Comparing methods with experiment: lattice constant c

Cs2CrCl4 (I4/mmm): calculated: DFT (PBEsol) 16.45 Å | lab: 16.46 Å (tetragonal)
ThSb2 (P4/nmm): calculated: DFT (PBEsol) 8.999 Å; r2SCAN meta-GGA 9.18 Å | lab: 9.154 Å (tetragonal); 9.17 Å (Fe2As type)
tetragonal Cd3P2: calculated: DFT-LDA 12.09 Å; HSE06 hybrid DFT 12.36 Å; r2SCAN meta-GGA 12.31 Å | lab: 12.31 Å (tetragonal); 12.267 Å (diffraction); 12.28 Å (tetragonal Zn3P2 type)
Sr2Cu2ZnO2S2 (I4/mmm): calculated: r2SCAN meta-GGA 17.77 Å; HSE06 hybrid DFT 17.81 Å | lab: 17.72 Å (powder X-ray diffraction)
SrAu2Si2 (I4/mmm): calculated: DFT (PBEsol) 10.07 Å; r2SCAN meta-GGA 10.12 Å | lab: 10.14 Å (single crystal, single-crystal X-ray diffraction)
BaPtSi3 (I4mm): calculated: DFT (PBEsol) 9.977 Å; r2SCAN meta-GGA 10.09 Å | lab: 10.013 Å (BaNiSn3 type); 10.017 Å (single crystal, single-crystal X-ray diffraction)
Ag2ZnGeS4 (I-42m): calculated: HSE06 hybrid DFT 12.12 Å; r2SCAN meta-GGA 12.12 Å | lab: 10.343 Å (tetragonal); 10.332 Å (Cu2FeSnS4 type, powder XRD)
Pd2OCl2 (I41/amd): calculated: r2SCAN meta-GGA 9.88 Å | lab: 9.872 Å (cell quoted from ICSD 61333)